Simulation summary

1. Y3Co2Ni7 (space group R-3m): r²SCAN site magnetic moment (max.) 1.78 μ_B, magnetisation μ0M 0.31 T, spin polarization ratio at the Fermi energy (absolute value) 51 %, energy gain of the FM state over the most stable alternative spin configuration 6 meV per magnetic atom
2. cubic perovskite KO3Ta: an optimally tuned hybrid with spin-orbit coupling calculated Eg 3.95 eV [observed: band gap = 3.6 eV (powder, diffuse reflectance absorption spectroscopy)]
3. hexagonal Na3Sb: HSE calculated smallest direct band-gap energy Eg,dir 1.04 eV [observed: band gap = 1.1 eV (hexagonal, Na3As type, n-type)]
4. tetragonal BrO7Ra2Si2V (space group P4bm): r²SCAN+U density ρ 5.97 g/cm3, E_compound − E_competing phases 24 meV atom⁻¹